formula & symmetry & system & experimental value & theory & remark & computed bandgap energy [eV] \\
\hline
Zn$_{6}$WO$_{8}$ & No. 225 & at 2 GPa & - & HSE03 & - & 0.00 \\
InAlSe$_{3}$ & No. 8 & - & - & WC & - & 0.59 \\
ScGe2SbTe5 & P3m1 & -1.6% biaxial strain in the (0001) plane & - & rVV10 & - & 0.43 \\
HfPtS$_{2}$Se$_{2}$ & No. 44 & - & - & PBE & - & 0.39 \\
KMgF$_{3}$ & No. 221 & lattice fixed to that of KMnF$_{3}$ & - & PBE & - & 6.08 \\
tetragonal PbTiO$_{3}$ & - & - & - & PBE & - & 1.72 \\
NbNO & No. 109 & at 4 GPa & NbNO (P21/c): band gap = 2.1 eV (film) & PBE & - & 1.11 \\
Ga$_{3}$ScO$_{6}$ & No. 148 & - & - & r2SCAN+rVV10 & - & 4.01 \\
GaAl5P6 & Cm & -0.8% uniaxial strain along [010] & - & r2SCAN & - & 1.83 \\
HfSiO4 & I41md & - & HfSiO4 (amorphous): band gap = 6.0 eV & GLLB-SC & - & 6.44 \\
RuFe$_{3}$Si$_{4}$ & No. 146 & (0001) biaxial strain, ε = -0.5% & - & HSE06 & doubtful: the k-points may have missed a band edge, or a crossing of bands & 1.21 \\
LuTaO$_{4}$ & No. 115 & - & - & PBE0@PBE & - & 5.22 \\
SiGe & No. 166 & - & Si0.5Ge0.5 (alloy, amorphous): optical gap = 1.43 eV (film, hydrogenated a-Si,Ge:H, about 50 at.% Ge, magnetron sputtered, Tauc plot) & PBE+D3 & - & 0.37 \\
CdCl2-type NiCl$_{2}$ & - & at 4.5 GPa & NiCl2 (R-3m) at ambient pressure: band gap = 4.7 eV & PBE+D3(BJ) & - & 0.83 \\
In$_{4}$AlP$_{2}$As$_{3}$ & No. 119 & - & - & HSEsol & - & 1.12 \\
NaLiAl$_{2}$S$_{4}$ & No. 20 & - & - & HSE06@PBE & - & 4.60 \\
Sr$_{2}$HfSnO$_{6}$ & No. 123 & at 4 GPa & - & HSE06@PBE & - & 4.41 \\
brookite TiO2 & Pbca & +1.5% biaxial strain in the (100) plane & unstrained TiO2 (brookite, Pbca): band gap = 3.1 eV & PBE & - & 2.46 \\
Sc2Ge2Te5 & P-3m1 & - & - & HSE06 & - & 1.04 \\
Ge$_{2}$TeSe & No. 160 & (0001) plane strained biaxially by -3%, remaining dimensions unchanged & - & r2SCAN & - & 0.00 \\
CaSrGe$_{2}$O$_{6}$ & No. 123 & - & - & HSE03 & - & 1.60 \\
AgBaBi & P-6m2 & - & - & PBE & - & 0.00 \\
Lu$_{2}$Zn$_{17}$ & No. 166 & - & - & PBE+D3(BJ) & - & 0.00 \\
WMoN$_{2}$ & No. 164 & (0001) biaxial strain, ε = +1% & - & rSCAN & - & 0.00 \\
Zr$_{2}$WMoS$_{8}$ & No. 6 & (001) plane strained biaxially by +3%, remaining dimensions unchanged & - & LDA & - & 0.00 \\
Ca$_{2}$GeO$_{4}$ & No. 14 & - & - & HSE03 & - & 5.52 \\
Be$_{2}$YN$_{2}$Cl & No. 187 & - & - & GW (G₀W₀@PBE) & - & 2.63 \\
GaAlN$_{2}$ & No. 156 & (0001) biaxial strain, ε = +2.4% & - & HSE06@PBE & - & 3.60 \\
PdPBr & P212121 & - & - & PBE & - & 0.15 \\
Ag2Al2SeS3 & C2 & - & - & LDA & - & 1.51 \\
GaAsSe2Te & - & sheet, on the lattice of ScAsSe2Te & - & GLLB-SC & - & 0.70 \\
KInTe2 & I4/mcm & on the lattice of TlInTe2 & - & LDA & - & 0.74 \\